First-principles data

Measurements on ZrO2 (P21/c) find a volume of 11.88 Å³/atom (diffraction). anatase-type ZrO2 (I41/amd) was studied in PET-OMat-S+D3(BJ) (machine-learned potential), where its V/N equals 14.4 Å³/atom.
Li₈SeS₃ (Pm-3m, #221) was studied in PET-OMat-S (machine-learned potential), where its V/N equals 16.0 Å³/atom.
As measured, BiOBr (P4/nmm) has a volume of 20.64 Å³/atom (diffraction). tetragonal BiOBr was studied in PBE+D3(BJ), where its V/N equals 20.9 Å³/atom.
InGaAlSb₃ (P1, #1) (Imm2 ordering) was studied in PBEsol, where its V/N equals 30.7 Å³/atom.
Er₂Ni₂In (P4/mbm, #127) was studied in PBE, where its V/N equals 19.4 Å³/atom.
ZrTaAlC (P6₃mc, #186) was studied in MACE-MPA-0 (machine-learned potential), where its V/N equals 15.7 Å³/atom.
VMoN₂ (P-3m1, #164) (uniaxial [0001] strain of +3%) was studied in SevenNet-l3i5 (machine-learned potential), where its V/N equals 9.6 Å³/atom.
Within GFN1-xTB (tight binding), CdSnGa4O8 (F-43m) is found to have a V/N of 12.2 Å³/atom.
In experiments on ZrC (Fm-3m), the volume is 12.98 Å³/atom (298 K, diffraction). Within SCAN, zinc-blende ZrC is found to have a V/N of 16.3 Å³/atom.
Within PBEsol, Ta₂Nb₂Mo₂C₃ (C2/m, #12) (-1.5% biaxial strain parallel to (001)) is found to have a V/N of 12.9 Å³/atom.
Within SevenNet-l3i5 (machine-learned potential), Pt₂GeSi (Pmn2₁, #31) (-0.5% biaxial strain parallel to (010)) is found to have a V/N of 16.2 Å³/atom.
Sn3SiO8 (P2/m) was studied in MACE-MPA-0 (machine-learned potential), where its V/N equals 11.4 Å³/atom.
Within PBEsol, L1₁-ordered CuPt is found to have a V/N of 13.4 Å³/atom.
Within r2SCAN, Hg₃S₂Se (P3m1, #156) is found to have a V/N of 27.2 Å³/atom.
Cd₅HgS₂Se₄ (P3m1, #156) (+0.8% biaxial strain parallel to (0001)) was studied in LDA, where its V/N equals 26.6 Å³/atom.
Within r2SCAN+D3(BJ), W4S3Se5 (P3m1) (+1% biaxial strain in the (0001) plane) is found to have a V/N of 19.8 Å³/atom.